First-principles data

At the PW91 level, NbTiSe4 in No. 31 (remark: doubtful) shows a density of states N(E) averaged over approximately EF ± 0.4 eV of 0.541 states/eV per atom. According to r²SCAN, GdErV2O8 in No. 119 (remark: doubtful: the run may have ended in a false, metastable or unconverged electronic or spin state) has a density of states N(E) averaged over approximately EF ± 0.4 eV of 0.235 states/eV per atom and an electron spin polarization in an energy window around EF of -100 %. According to r²SCAN, pyrite-type cobalt ditelluride has a density of states N(E) averaged over approximately EF ± 0.4 eV of 0.682 states/eV per atom. At the r²SCAN level, CSi11 in No. 156 shows a density of states N(E) averaged over approximately EF ± 0.4 eV of 0.055 states/eV per atom. According to rev-vdW-DF2, Ga3B3N4P2 in No. 156 has a density of states N(E) averaged over approximately EF ± 0.4 eV of 0.233 states/eV per atom. At the GGA-PBEsol level, CoNiSi4 in No. 227 shows a density of states N(E) averaged over approximately EF ± 0.4 eV of 0.202 states/eV per atom. At the AM05 level, Ti2NbVS8 in No. 47 ([010]–[100] shear strain: +4.5%) shows a density of states N(E) averaged over approximately EF ± 0.4 eV of 0.480 states/eV per atom and a highest spin moment of any atom of 0.000 μB. According to GGA-PBE, ZrNb2TaSi8 in No. 21 has a density of states N(E) averaged over approximately EF ± 0.4 eV of 0.303 states/eV per atom. According to WC, RuFe2Pt in No. 123 has a density of states N(E) averaged over approximately EF ± 0.4 eV of 1.025 states/eV per atom and a highest spin moment of any atom of 2.506 μB. At the GGA-PBEsol level, Hf2TiVO8 in P2 (+1.2% uniaxial strain along [010]) (remark: doubtful) shows a density of states N(E) averaged over approximately EF ± 0.4 eV of 0.276 states/eV per atom and an electron spin polarization in an energy window around EF of 97.18 %. At the GGA-PBE level, Ru3RhCo2Al6 in No. 8 (under biaxial strain of -3.6% in the (001) plane) (remark: doubtful) shows a density of states N(E) averaged over approximately EF ± 0.4 eV of 0.432 states/eV per atom. At the GGA-PBEsol level, FeAu7 in I4/mmm (-1% uniaxial strain along [110]) shows a density of states N(E) averaged over approximately EF ± 0.4 eV of 0.728 states/eV per atom, a highest spin moment of any atom of 3.119 μB, an elastic strain energy of 0.150 meV atom⁻¹ and a uniaxial stress (tension positive) of -0.436 GPa. At the LDA level, AlBP2 in No. 187 (at 4.5 GPa) shows a density of states N(E) averaged over approximately EF ± 0.4 eV of 0.284 states/eV per atom. At the GGA-PBE level, L11 PtCo in R-3m (remark: not the ground state) shows a density of states N(E) averaged over approximately EF ± 0.4 eV of 1.495 states/eV per atom and a highest spin moment of any atom of 1.915 μB. In the lab, PtCo (P4/mmm) shows an ordered moment of 1.7 μB (powder, for Co, neutron diffraction). At the GGA-PBE level, W2MoN3 in No. 155 (R32 ordered phase, 67% dissimilar pairs) shows a density of states N(E) averaged over approximately EF ± 0.4 eV of 0.528 states/eV per atom. According to LDA, Ni2GeSi in P21/m (+2% biaxial strain in the (001) plane, other dimensions held) has a density of states N(E) averaged over approximately EF ± 0.4 eV of 0.283 states/eV per atom, an elastic strain energy of 12.52 meV atom⁻¹ and a ⟨σ∥⟩ (tension positive) of 7.885 GPa.